Simulation summary

Within r2SCAN+rVV10+SOC, In<sub>2</sub>Pd<sub>3</sub>Sn<sub>3</sub> [R-3m, no. 166] (at 20 GPa) is found to have a calculated E<sub>gap</sub> of 0.00 eV. Ni<sub>7</sub>Pt [P-6m2, no. 187] was studied in HISS, where its average DOS within approximately ±0.2 eV of the Fermi level equals 0.205 states/eV per atom, its DOS spin polarization near E<sub>F</sub> equals -4.78 % and its highest spin moment of any atom equals 0.974 Bohr magnetons. Within rSCAN, HgMgTe<sub>2</sub> [Pmn2<sub>1</sub>, no. 31] (+0.75% uniaxial strain along [010]) is found to have a hole effective mass (harmonic mean over directions) of 0.444 mₑ, an elastic strain energy of 0.225 meV/atom and an axial stress under uniaxial loading (tensile positive) of 0.281 GPa. Within r2SCAN+D3(BJ), Br<sub>6</sub>Li<sub>2</sub>Pd [R-3, no. 148] is found to have an atomic volume of 24.7 Å³/atom. Within r2SCAN, Cl<sub>5</sub>GaSn [Immm, no. 71] is found to have a ΔH<sub>f</sub> of -1.07 eV/atom. Within LDA, CdHgSeTe [Fmm2, no. 42] (remark: doubtful: it includes the strain energy of another functional's geometry) is found to have a ΔH<sub>f</sub> of -0.26 eV/atom. RhV [P4/mmm, no. 123] (+2% uniaxial strain along [100]) was studied in HISS, where its calculated E<sub>gap</sub> equals 0.00 eV. MnPSr [P4/nmm, no. 129] (at 3 GPa) was studied in HSE06 (remark: doubtful: the cell isn't fully relaxed), where its average DOS within approximately ±0.2 eV of the Fermi level equals 0.400 states/eV per atom, its DOS spin polarization near E<sub>F</sub> equals -38.09 % and its highest spin moment of any atom equals 3.767 Bohr magnetons. Within mBEEF, AgCsF<sub>6</sub>Li [P-31c, no. 163] (remark: doubtful: it includes the strain energy of another functional's geometry) is found to have a ΔH<sub>f</sub> of -1.98 eV/atom. Within HSE06, Si4CSn2Ge [P1] (Cm order with 33% unlike pairs) (remark: doubtful: it includes the strain energy of another functional's geometry) is found to have an energy difference ΔE with respect to the Cm arrangement having 100% dissimilar-atom pairs of 9.775 meV/atom. NbO<sub>6</sub>PbTa [P-1, no. 2] (P-1 order with 67% unlike pairs) was studied in SevenNet-l3i5 (machine-learned potential), where its speed of sound (shear waves, polycrystal) equals 2.433 km s⁻¹ and its elastic-constant Debye temperature T<sub>D</sub> equals 325.4 K. Within DD-RSH-CAM, monoclinic AlNbO<sub>4</sub> (+1.5% shear strain between [100] and [010]) is found to have a calculated smallest direct gap of 7.093 eV. C<sub>5</sub>H<sub>9</sub>NO<sub>6</sub>S [P-1, no. 2] (+3% uniaxial strain along [001]) was studied in r2SCAN+D3(BJ) (remark: doubtful), where its m<sub>e</sub>* equals 4.67 mₑ. GaIn<sub>3</sub>Pt<sub>10</sub>Y<sub>2</sub> [Amm2, no. 38] was studied in PET-OMat-S (machine-learned potential), where its atomic volume equals 17.5 Å³/atom. InSnCrCl6 [P3] (+3% shear strain between [1-100] and [11-20]) was studied in HSE06 (remark: doubtful), where its hole effective mass (harmonic mean over directions) equals 2.171 mₑ. Within PBEsol, Pb5SnS3Te3 [P3m1] (-1.2% uniaxial strain along [0001]) is found to have an elastic strain energy of 0.638 meV/atom and an axial stress under uniaxial loading (tensile positive) of -0.537 GPa. Within optPBE-vdW, CuNiP<sub>2</sub>Sr [F222, no. 22] (F222 order) is found to have an average DOS within approximately ±0.4 eV of the Fermi level of 0.342 states/eV per atom. Y7Ni2TeSe [Imm2] (-1% uniaxial strain along [001]) was studied in HSE06 (remark: doubtful: the average over energy may be far from the value at the Fermi level itself, and can even change the other way), where its average DOS within approximately ±0.4 eV of the Fermi level equals 0.642 states/eV per atom. BaI<sub>4</sub>V [P2/m, no. 10] (spins parallel) was studied in TPSSh, where its highest spin moment of any atom equals 2.652 Bohr magnetons. MgPt<sub>5</sub>Sn [P4/mmm, no. 123] was studied in HISS, where its calculated E<sub>gap</sub> equals 0.00 eV. Within r2SCAN, Co<sub>2</sub>NiRu<sub>3</sub>TiW [I2<sub>1</sub>2<sub>1</sub>2<sub>1</sub>, no. 24] (at 4 GPa) is found to have a unit cell dimension a of 5.225 Å, a b lattice parameter of 5.226 Å, a length of lattice vector c of 14.75 Å, a volumetric mass density of 11.73 g cm⁻³, a mean NN distance of 2.556 Å and a shortest bond length from Ru to its first coordination sphere of 2.562 Å. Within revTPSS, LiPbRhTi [F-43m, no. 216] is found to have an atomic volume of 15.8 Å³/atom. Al<sub>2</sub>BIn<sub>3</sub>P<sub>6</sub> [P3m1, no. 156] (at 3 GPa) was studied in PBEsol, where its atomic volume equals 20.6 Å³/atom. CrN<sub>3</sub>NbTi [I4mm, no. 107] was studied in PBEsol (remark: not the ground state), where its calculated E<sub>gap</sub> equals 0.00 eV. When AgBr2Cs (Cmcm) is measured, the volume is 33.86 Å³/atom (diffraction). AgBr<sub>2</sub>Cs [P4/nmm, no. 129] was studied in PBEsol+D3(BJ), where its atomic volume equals 32.0 Å³/atom. CrMnPt<sub>6</sub> [P4/mmm, no. 123] (+2% biaxial strain in the (110) plane, other dimensions held) was studied in r2SCAN-L, where its average DOS within approximately ±0.2 eV of the Fermi level equals 1.201 states/eV per atom, its DOS spin polarization near E<sub>F</sub> equals 39.96 % and its highest spin moment of any atom equals 4.008 Bohr magnetons. Within PBEsol, Ag<sub>6</sub>BiPd<sub>3</sub>Sn<sub>2</sub> [P3m1, no. 156] is found to have an average DOS within approximately ±0.4 eV of the Fermi level of 0.314 states/eV per atom. Within PBEsol, a freestanding sheet of S<sub>2</sub>V (remark: doubtful) is found to have an average DOS within approximately ±0.2 eV of the Fermi level of 0.735 states/eV per atom and a highest spin moment of any atom of 0.140 Bohr magnetons. Within PET-OMAD-S (machine-learned potential), CuSnZr [Pnma, no. 62] is found to have a ΔH<sub>f</sub> of -0.46 eV/atom. Within r2SCAN, Cu<sub>6</sub>GeSn [P4/mmm, no. 123] is found to have a ΔH<sub>f</sub> of 0.06 eV/atom. InSnO3 [P-31m] (-0.8% biaxial strain in the (0001) plane) was studied in PET-OMat-S (machine-learned potential), where its atomic volume equals 17.7 Å³/atom. BeCdGeP<sub>4</sub>Sn [I-4, no. 82] was studied in HSE06, where its calculated E<sub>gap</sub> equals 1.44 eV.